First-principles data

We ran SCAN+rVV10 on tetragonal YLiS2 in I4_1/amd, no. 141 and found that its volume is 20.2 Å³/atom.
When rhombohedral ordered Ga0.6Al0.4P0.4Sb0.6 in R3m, no. 160 is calculated with optB88-vdW, the volume is 26.5 Å³/atom.
We ran HSE06 on Rb2WOCl5 in I4mm (+1.5% uniaxial strain along [001]) and found that its volume is 28.5 Å³/atom.
When Sc2NiZn in P4/mmm is calculated with HSE06, the volume is 17.2 Å³/atom.
Measurements on unstrained BaZnO2 (P3121) find a volume of 16.84 Å³/atom (diffraction). When orthorhombic barium zincate in Cmcm, no. 63 (+1% biaxial strain in the (010) plane) is calculated with PET-OMAD-S (machine-learned potential), the volume is 15.4 Å³/atom.
We ran r2SCAN+SOC on orthorhombic AlTaSi in Fdd2, no. 43 and found that its volume is 15.3 Å³/atom.
We ran HSE12s on tetragonal AuCrSc2C in P4/mmm, no. 123 (at 4 GPa) and found that its volume is 15.9 Å³/atom.
In experiments on LaVO4 (P21/c) at ambient pressure, the volume is 13.90 Å³/atom (293 K, diffraction). We ran mBEEF on tetragonal lanthanum vanadate (at 1.5 GPa) and found that its volume is 15.0 Å³/atom.
When MgLaCuP2 in P3m1 is calculated with PET-MAD-S 1.6 (machine-learned potential), the volume is 20.7 Å³/atom.
When unstrained Fe2MnSi (Fm-3m) is measured, the volume is 10.92 Å³/atom (diffraction). When Heusler Fe2MnSi (+1.6% biaxial strain in the (110) plane) is calculated with HSE06 (remark: doubtful), the volume is 12.4 Å³/atom.
We ran PET-OMat-S+D3(BJ) (machine-learned potential) on triclinic ordered Al0.5Ga0.5Se2 in P1, no. 1 and found that its volume is 24.9 Å³/atom.
When 4H-tin(IV) sulfide in P6_3mc, no. 186 is calculated with rVV10, the volume is 23.7 Å³/atom.
When tetragonal PdPtCuTa in I-4m2, no. 119 is calculated with optPBE-vdW, the volume is 15.2 Å³/atom.
When hexagonal Ti5Mg in P-6m2, no. 187 (at 5 GPa) is calculated with EAM (force field), the volume is 17.7 Å³/atom.
We ran PET-OMAD-S (machine-learned potential) on rhombohedral W5Ta2 in R-3m, no. 166 and found that its volume is 16.2 Å³/atom.
When monoclinic Pt2TiGe3 in Pm, no. 6 is calculated with HSE03, the volume is 16.8 Å³/atom.
We ran BEEF-vdW on monoclinic ordered In0.75Ga0.25As0.75Sb0.25 in Pm, no. 6 and found that its volume is 30.4 Å³/atom.
When orthorhombic Bi2La3Te in Immm, no. 71 is calculated with HSE06, the volume is 35.5 Å³/atom.
When hexagonal AlAgZr in P-6m2, no. 187 (-0.75% uniaxial strain along [0001]) is calculated with SOGGA, the volume is 18.0 Å³/atom.
Experiment gives MgTe (P63mc) a volume of 32.42 Å³/atom (diffraction). We ran AM05 on cubic magnesium telluride in F-43m, no. 216 and found that its volume is 34.5 Å³/atom.
Experiment gives Fe3O4 (Fd-3m) at ambient pressure a volume of 10.53 Å³/atom (10 K, diffraction). We ran SOGGA11 on cubic ferroferric oxide in Fd-3m, no. 227 (at 5 GPa) and found that its volume is 9.4 Å³/atom.
When monoclinic ordered In0.5Ga0.5S0.5Se0.5 in Cm, no. 8 (-1.5% biaxial strain in the (001) plane) is calculated with r2SCAN+D3(BJ), the volume is 23.9 Å³/atom.
We ran PBEsol on K3P in P63/mmc and found that its volume is 33.7 Å³/atom.
When orthorhombic WTi2 in Cmcm, no. 63 is calculated with HSEsol+SOC, the volume is 16.0 Å³/atom.